Calculated properties

K1 Sb1 Se2 in P-1, geometry optimized at the r²SCAN+rVV10 level by G₀W₀@r²SCAN, plus r²SCAN's shift by spin-orbit coupling => calculated direct band gap 2.45 eV
body-centered tetragonal NbO2 in I41/a by HSEsol => calculated direct band gap 1.54 eV
Bi1 O12 P3 Pb3 in Cc, with r2SCAN cell and atomic positions by r²SCANh => calculated direct band gap 5.05 eV
Ag3CuS2 in I41/amd, on the r2SCAN structure by DD-r²SCANH with spin-orbit coupling => calculated direct band gap 1.01 eV; vs experiment: optical gap 1.05 eV (at room temperature, by diffuse reflectance, on a powder)
Gd1 S3 Sc1 in Pnma by r2SCAN => calculated direct band gap 2.10 eV; vs experiment: band gap 2.1 eV (optical band gap)
Eu2 O12 W3 in C2/c by r²SCAN0 => calculated direct band gap 4.81 eV
chalcopyrite ZnGeP2, with r2SCAN cell and atomic positions by G₀W₀@PBE => calculated direct band gap 1.97 eV; vs experiment: smallest direct gap 2.39 eV (300 K, reflectance spectra)
Ba1 Cu2 Ge1 S4 in P3121, with r2SCAN cell and atomic positions by LC-ωPBE => calculated direct band gap 7.28 eV; vs experiment: band gap 2.47 eV (powder)